Simulation summary

Formula & Space group & Method & Result & measured \\
\hline
barium chromium osmium oxide Ba$_2$CrOsO$_6$ & R3m, No. 160 & DFT-r2SCAN & calculated smallest direct gap 1.06 eV & - \\
EuTiSbO6 & P312, no. 149 & PBEsol with Hubbard-I f levels & calculated band gap in the Hubbard-I approximation (zero or set by a 4f level) 3.3 eV & - \\
strontium indium phosphide SrIn$_2$P$_2$ & P6$_3$/mmc, No. 194 & DFT-HSE06 & calculated smallest direct gap 1.02 eV & - \\
copper niobium sulfide (Cu$_3$NbS$_4$) & I$\bar{4}$2m, No. 121 & r2SCAN+rVV10 & mass density 4.51 g/cm³; decomposition energy (negative if stable) 58 meV/atom; E$_{coh}$ per atom 4.57 eV per atom & - \\
basic copper iodate (Cu(IO$_3$)(OH)) & Pnma, No. 62 & DFT-HSE06 & calculated bandgap 4.11 eV & - \\
cesium tin bromide Cs$_2$Sn$_5$Br$_{12}$ & Cmmm, No. 65 & r2SCAN+rVV10 & ΔE$_f$ -1.07 eV per atom & - \\
cesium silver telluride CsAgTe & P6$_3$/mmc, No. 194 & DFT-PBE & mass density 5.24 g/cm³; decomposition energy (negative if stable) -56 meV/atom; E$_{coh}$ per atom 2.56 eV per atom & - \\
mercury manganese telluride HgMn$_2$Te$_2$ & I4/mmm, No. 139 & r2SCAN+rVV10 & V/N 29.2 Å³/atom & - \\
strontium chromate (SrCrO$_4$) & P6$_2$22, No. 180 & r2SCAN+U & V/N 18.4 Å³/atom & SrCrO4 (P21/c): volume = 14.26 Å³/atom (diffraction) \\
Lu3Ni2CuAl3 & P-62m & DFT-r2SCAN & V/N 17.2 Å³/atom & - \\
magnesium azide (Mg(N$_3$)$_2$) & P2/m, No. 10 & DFT-r2SCAN & ΔE$_f$ 0.06 eV per atom & - \\
MnCs$_2$BrCl$_4$ & P4/mmm, No. 123 & r2SCAN+U & ΔE$_f$ -1.77 eV per atom & - \\